Simulation summary

1. hexagonal ordered MgSe$_{0.25}$Te$_{0.75}$ (space group P$\bar{6}$m2): PET-OMat-S (machine-learned potential) cell volume per atom 25.3 A^3/atom
2. Co4Ni4Ge3Si5 (space group Pm): r²SCAN cell volume per atom 12.2 A^3/atom
3. CuPt-ordered InP$_{0.5}$As$_{0.5}$, -2% (0001) biaxial strain: GFN1-xTB (tight binding) strain energy per atom 6.914 meV per atom, mean in-plane normal stress in the tension-positive convention -2.043 GPa
4. tetragonal HfSe$_2$ (space group P4$_2$/nmc), at a pressure of 0.5 GPa: GGA-PBE cell volume per atom 23.8 A^3/atom
5. BiSbO4 (space group Cmmm): TPSS cell volume per atom 14.5 A^3/atom [measured: BiSbO4 (C2/c): volume = 12.86 Å³/atom (293 K, diffraction)]
6. orthorhombic ordered Ga$_{0.125}$Al$_{0.875}$N (space group Pmm2), +0.5% [001] uniaxial strain: GGA-PBEsol strain energy per atom 0.136 meV per atom, uniaxial stress (tension positive) 0.877 GPa
7. monoclinic PbTe$_3$S (space group Cm): DFT-LDA formation energy per atom -0.06 eV/atom
8. monoclinic Sn$_3$ZnO$_4$ (space group C2/m): DFT-LDA m$_e$* 0.52 m0